Calculated properties

- rhombohedral BaMgAgGa in R3m, No. 160: DFT-PBEsol mean density of states in a window of roughly ±0.2 eV centred on EF 0.637 states/eV per atom, ⟨vF⟩ 3.493 10⁵ m/s
- monoclinic AgZn2GaO4 in C2, No. 5: DFT-PBEsol (remark: doubtful: it relaxed to a cell whose proportions differ from the given one's by over 8%) optical reflectivity at a wavelength of 589 nm 14.35 %, refractive index at a wavelength of 589 nm 2.124, k (589 nm) 0.399, refractive index at a wavelength of 193 nm 2.082, k (193 nm) 0.686
- CoNi2Cu3Al6 in Pm: DFT (r2SCAN) calculated band gap 0.0 eV
- monoclinic Na6AsPS8 in Pm, No. 6, uniaxial [001] strain of +2%, laterally clamped: DFT (r2SCAN) mean NN distance 2.334 angstrom, shortest P nearest-neighbour distance 2.040 angstrom, d_max from P to its first coordination shell 2.052 angstrom
- cubic potassium niobate, uniaxial strain ∥ [001]: +3%: rSCAN optical transition energy (median) 5.399 eV
- monoclinic ordered CdS0.4Se0.4Te0.2 in C2/m, No. 12: OFR2 mean density of states in a window of roughly ±0.2 eV centred on EF 0.099 states/eV per atom
- cubic Mn3As in Pm-3n, No. 223: DFT (LDA) mean density of states in a window of roughly ±0.2 eV centred on EF 1.525 states/eV per atom, DOS spin polarization near EF 43.45 %, maximum site-projected spin moment 0.945 μ_B
- CuAl in Pm-3m: PET-OMat-S (machine-learned potential) mean atomic volume 13 Å³/atom; vs experimental value: CuAl (C2/m): volume = 14.03 Å³/atom (diffraction)
- rhombohedral Au3NbS3Se in R3m, No. 160, cell parameters taken from Ag3NbS3Se: DFT (r2SCAN) Debye characteristic temperature from elastic data 180.5 K
- monoclinic C10H10Br4 in P2_1/c, No. 14, under 2 GPa: r²SCAN+D3(BJ) lowest q = 0 optical phonon frequency ν_opt (minus sign if imaginary) 35.00 cm⁻¹
- monoclinic ordered Mg0.8Hg0.2S0.4Te0.6 in Cm, No. 8, cell parameters taken from Cd4HgS2Te3: WC effective mass of electrons 0.17 m0
- tetragonal Cu12InSn2 in I4/m, No. 87: PET-OMAD-S (machine-learned potential) stiffness matrix element C44 61.12 GPa, Hill-averaged Poisson ratio 0.395, aggregate compressional wave velocity VP 4.089 km/s, transverse acoustic velocity vT in polycrystalline form 1.703 km/s, Debye characteristic temperature from elastic data 242.2 K
- orthorhombic Sr4Al5Cd in Amm2, No. 38: SevenNet-0 (machine-learned potential) (remark: doubtful: it relaxed to a cell whose proportions differ from the given one's by over 8%) lowest q = 0 optical phonon frequency ν_opt (minus sign if imaginary) 40.90 cm⁻¹
- GaB3NP3 in Pm: DFT-PBEsol mean density of states in a window of roughly ±0.2 eV centred on EF 0.103 states/eV per atom
- monoclinic MgY2FeO6 in C2/m, No. 12, under 6 GPa: DFT-PBEsol lattice parameter a 9.045 angstrom, unit-cell edge length b 5.193 angstrom, length of lattice vector c 5.306 angstrom, ρ_calc 5.728 g/cc, mean NN distance 1.935 angstrom, avg. NN distance at the Y site (5 neighbors) 2.275 angstrom
- Ba3SrRh2O8 in P-3m1: MACE-MPA-0 (machine-learned potential) ΔEf -1.8 eV/atom
- tetragonal cadmium metaborate in I4/m, No. 87, uniaxial strain ∥ [001]: -3.6%: DFT (LDA) effective mass of electrons 0.59 m0
- orthorhombic Na4Ga3Ge in Pmm2, No. 25: vdW-DF2 (remark: doubtful: it includes the strain energy of another functional's geometry) ΔEf -0.1 eV/atom
- tetragonal LaYO2Te in I4mm, No. 107: BLYP calculated minimum direct band gap 2.370 eV
- tetragonal CdSnTe2 in P4/mmm, No. 123: PET-OMat-S (machine-learned potential) stiffness matrix element C44 15.04 GPa, Hill-averaged Poisson ratio 0.285, aggregate compressional wave velocity VP 3.254 km/s, transverse acoustic velocity vT in polycrystalline form 1.784 km/s, Debye characteristic temperature from elastic data 189.0 K
- cubic Zr3P4 in I-43d, No. 220: DFT-PBEsol mean density of states in a window of roughly ±0.4 eV centred on EF 0.240 states/eV per atom
- Y2TeS in P63/mmc: PET-MAD-S 1.6 (machine-learned potential) ΔEf -2.0 eV/atom
- tetragonal Au2CuAs in P4/mmm, No. 123: MS0 mean density of states in a window of roughly ±0.2 eV centred on EF 0.280 states/eV per atom
- trigonal KMnVF6 in P312, No. 149, (0001) biaxial strain, ε = -1%: HLE16 magnetic moment per atom 0.8 Bohr magnetons per atom